- Cu$_{2}$NiSn [F$\bar{4}$3m, cubic]: MACE-MPA-0 (machine-learned potential) average volume per atom 13.8 Å³/atom [lab value: Cu2NiSn (Fm-3m): volume = 13.26 Å³/atom (diffraction)]
- Ge$_{2}$SiC [P$\bar{4}$m2, tetragonal], under biaxial strain of -1% in the (100) plane: LAK average volume per atom 16.6 Å³/atom
- Bi$_{2}$SbTe$_{3}$ [P$\bar{3}$m1, trigonal], under biaxial strain of -1.6% in the (0001) plane: GGA-PBEsol average volume per atom 31.2 Å³/atom
- CaMg$_{3}$H$_{8}$ [Immm, orthorhombic], under an applied pressure of 4.5 GPa: GGA-PBEsol average volume per atom 10.3 Å³/atom
- Sr$_{2}$RuTaO$_{6}$ [P4/mmm, tetragonal]: GGA-PBEsol average volume per atom 12.5 Å³/atom
- yttrium orthotantalate [C2/m, monoclinic], -2% uniaxial strain parallel to [100]: PET-OMAD-S (machine-learned potential) average volume per atom 15.0 Å³/atom [lab value: unstrained YTaO4 (P2/c): volume = 12.25 Å³/atom (diffraction)]
- β-brass (CuZn) [Pm-3m]: r²SCAN average volume per atom 12.5 Å³/atom [lab value: volume = 12.77 Å³/atom (diffraction)]
- Cs$_{2}$AuSbCl$_{6}$ [P4/mmm, tetragonal], under an applied pressure of 1 GPa: PET-OMAD-S (machine-learned potential) average volume per atom 29.1 Å³/atom